Calculated properties

[DFT-LDA] triclinic C₂₂H₁₀Cl₄N₂ in P-1, at 6 GPa (remark: doubtful): hole eff. mass (directional harmonic avg.) = 1.405 m0
[GGA-PBEsol] rhombohedral F₆GeTe in R-3, at 10 GPa: average electron effective mass = 0.90 m0
[r²SCAN] trigonal N₄Ta₂VW in P3m1, -3.6% biaxial strain in the (0001) plane: unit cell dimension a = 2.759 angstrom, c = 11.57 angstrom, ρ = 14.21 g cm⁻³, mean NN distance = 2.128 angstrom, shortest N nearest-neighbour distance = 2.043 angstrom, maximum distance from N to its first-shell neighbors = 2.220 angstrom
[r²SCAN] orthorhombic Cu₃PbS₂Se₂ in Fmm2: unit cell dimension a = 7.839 angstrom, cell length b = 7.863 angstrom, c = 11.13 angstrom, ρ = 6.001 g cm⁻³, mean NN distance = 2.343 angstrom
[HSE] rhombohedral Li₇O₆Ta in R3, +0.75% shear strain between [0001] and [11-20]: mean NN distance = 1.916 angstrom, shortest Li nearest-neighbour distance = 1.854 angstrom, maximum distance from Li to its first-shell neighbors = 2.067 angstrom
[PET-OMat-S (machine-learned potential)] orthorhombic B₄Mn₂Ta in Immm: V/N = 8.8 Å^3/atom
[HSE] Sr4Ir4Ga2SiGe in I4mm: V/N = 23.4 Å^3/atom
[HSE] tetragonal germanium disulphide in I-42d, +1% biaxial strain in the (100) plane: calculated E_g (direct) = 3.848 eV, hole eff. mass (directional harmonic avg.) = 0.680 m0, strain energy = 0.893 meV per atom, avg. in-plane stress (+ = tension) = 0.573 GPa
[vdW-DF-cx] C24H28N2O4 in C2/c: average electron effective mass = 1.85 m0
[GGA-PBEsol] tetragonal BGaP₂ in P-4m2: softest optical mode frequency at q = 0 (negative if unstable) = 161.0 cm^-1
[PET-OMAD-S+D3(BJ) (machine-learned potential)] hexagonal antimony selenide bromide in P6₃mc: elastic stiffness constant C44 = 15.98 GPa, Hill-averaged Poisson ratio = 0.284
[DFT-LDA] PtTe in P63/mmc, on the lattice of MgTe: density of states within about 0.2 eV of the Fermi energy = 0.710 states/eV per atom, mean Fermi speed = 4.927 10⁵ m/s
[HSE] tetragonal AsCsK₂O₄ in I-42m, +1% uniaxial strain along [110]: mean strain normal to the load axis = -0.447 %
[r²SCAN] cubic trilithium niobate in I-43m: E_onset (α = 10 μm⁻¹) = 4.934 eV, optical reflectivity at a wavelength of 589 nm = 12.65 %, RI at 589 nm = 2.104, k (589 nm) = 0.000, RI at 193 nm = 1.717, k (193 nm) = 1.257
[r²SCAN+D3(BJ)] monoclinic PtSSe in Pm, Pm order with 46% unlike pairs: V/N = 20.5 Å^3/atom
[rVV10] triclinic C₆H₁₄N₂Te₁₀ in P-1: average electron effective mass = 0.47 m0
[GGA-PBEsol] CoPt3Fe4 in C2/m: ΔH_f = -0.04 eV per atom
[PET-MAD-S 1.6+D3(BJ) (machine-learned potential)] monoclinic niobia in C2/m (remark: doubtful: it relaxed to a cell whose proportions differ from the given one's by over 8%): V/N = 16.8 Å^3/atom; vs observed: Nb2O5 (C2/c): volume = 11.91 Å³/atom (diffraction)
[HSE] triclinic RuSZr₆ in P-1: ΔH_f = -0.56 eV per atom
[GGA-PBEsol] trigonal As₂O₆Ra in P-31m, +2.4% uniaxial strain along [1-100], other dimensions held: average electron effective mass = 0.40 m0
[DFT-LDA] monoclinic C₁₀H₈N₂S₂ in P2₁/c (remark: doubtful: it includes the strain energy of another functional's geometry): ΔH_f = -0.07 eV per atom
[GGA-PBEsol] MnCu4S5 in I-4, +2% biaxial strain in the (001) plane: density of states within about 0.2 eV of the Fermi energy = 0.459 states/eV per atom, spin polarisation of the electronic states near the Fermi level = 39.10 %, largest atomic spin magnetic moment = 1.630 Bohr magnetons, strain energy = 3.398 meV per atom, avg. in-plane stress (+ = tension) = 1.592 GPa
[SevenNet-l3i5 (machine-learned potential)] PdCuAsO in P4/nmm: softest optical mode frequency at q = 0 (negative if unstable) = 42.94 cm^-1
[GGA-PBEsol] rhombohedral Co₃FeSc₂ in R-3m: elastic stiffness constant C44 = 53.29 GPa, Hill-averaged Poisson ratio = 0.272, longitudinal wave velocity of the polycrystalline aggregate = 5.343 km/s, speed of sound (shear waves, polycrystal) = 2.992 km/s, Debye temperature from elastic constants = 420.4 K
[HSE] NaCl-type baria, +3% shear strain between [001] and [110]: calculated energy gap = 3.33 eV; vs observed: unstrained BaO (Fm-3m): band gap = 4.2 eV (single crystal)
[GGA-PBEsol] rhombohedral lead metastannate in R-3, +1.5% uniaxial strain along [1-100]: V/N = 16.4 Å^3/atom; vs observed: unstrained PbSnO3 (Fd-3m): volume = 15.39 Å³/atom (diffraction)
[SevenNet-0 (machine-learned potential)] trigonal Co₃CuIn₂ in P3m1: bulk modulus B_0 = 144 GPa
[r²SCAN+D3(BJ)] monoclinic C₅H₅ClIN in P2₁/m, -2.25% uniaxial strain along [001] (remark: doubtful): average electron effective mass = 2.72 m0
[r²SCAN] tetragonal Ag₄Mg₅Tl in P4/mmm, +4.5% biaxial strain in the (001) plane: V/N = 19.7 Å^3/atom
[PET-OMat-S (machine-learned potential)] tetragonal Pt₅V₃ in P4/mmm: softest optical mode frequency at q = 0 (negative if unstable) = 41.67 cm^-1
[GGA-PBEsol] orthorhombic Mg₂PbSe₂Te in Immm: ΔH_f = -0.83 eV per atom
[r²SCAN] tetragonal K₂N₄TiW in I-4: V/N = 17.4 Å^3/atom